Computed values

Formula; Symmetry; Case; Method; Remark; Theoretical bandgap [eV]; experiment
cubic diamond (carbon); -; on the r2SCAN structure; LC-ωPBE; -; 10.6; band gap 5.4 eV (diamond, 300 K)
cubic iron chromite; Fd-3m; -; r2SCAN meta-GGA; -; 0.7; FeCr2O4 (Fddd): band gap 2.5 eV (single crystal, 10 K, optical conductivity onset from reflectivity)
perovskite potassium copper fluoride; I4/mcm; -; r2SCAN0; -; 6.2; -
perovskite potassium zinc fluoride; -; -; HSEsol; -; 6.3; -
ErFeO3; Pnma; -; r2SCAN0; 4f levels left out; 5.2; ErFeO3 (Pnma): band gap 2.1 eV (nanostructure)
Ba3Gd2P4S16; Pbcn; on the r2SCAN structure; mBJ; -; 1.6; -
tetragonal TlInTe2; I4/mcm; on the r2SCAN+rVV10 structure; G0W0 from r2SCAN, plus r2SCAN's shift by spin-orbit coupling; -; 1.1; band gap 0.86 eV (indirect)
weissbergite (TlSbS2); P-1; on the r2SCAN+rVV10 structure; PBEsol with ACBN0's U's; -; 1.5; band gap 1.67 eV (direct)
monoclinic potassium hydroxide; P21/c; -; HSE06 hybrid DFT; -; 5.4; -
orthorhombic KV2O4(IO3)3; Ima2; -; revPBE; -; 1.9; -
cubic magnesium oxide; Fm-3m; -; HSE06 hybrid DFT; -; 6.5; band gap 8.0 eV (rock-salt, approximate value)
schafarzikite (FeSb2O4); -; -; B3LYP; -; 2.5; -
orthorhombic molybdenum tribromide; Pmmn; -; r2SCAN meta-GGA; -; 2.0; -
CrBr3; R-3; -; r2SCAN0; -; 4.1; optical gap 1.48 eV (1.6 K, photoluminescence)
stibnite-type bismuth sulfide; -; on the r2SCAN+rVV10 structure; TASK; -; 2.2; band gap 1.3 eV (orthorhombic)
tausonite (strontium titanate); -; -; RPBE; -; 1.8; band gap 3.2 eV (298 K)
NaCl-type potassium bromide; -; on the r2SCAN+rVV10 structure; evGW0; -; 7.9; band gap 7.3 eV (300 K)
defect chalcopyrite zinc gallium selenide; -; -; r2SCAN0; -; 3.5; band gap 2.2 eV (defect chalcopyrite, 298 K, approximate)
CoP2; P21/c; on the r2SCAN structure; HSE06 hybrid DFT; -; 0.8; band gap 0.34 eV (powder, temperature dependence of resistivity)
V4O7; P-1; -; SCAN; -; 0.0; band gap 0.15 eV
rock-salt strontium oxide; Fm-3m; on the r2SCAN structure; an optimally tuned hybrid with spin-orbit coupling; -; 5.7; band gap 5.8 eV
stibnite antimony trisulfide; Pnma; on the r2SCAN+rVV10 structure; DD-RSH-CAM with spin-orbit coupling; -; 1.7; band gap 1.7 eV (0 K)
SrMn2As2; P-3m1; -; HSEsol; -; 1.0; -
monoclinic strontium magnesium fluoride; P21; on the r2SCAN structure; PBEsol-1/2; -; 10.5; -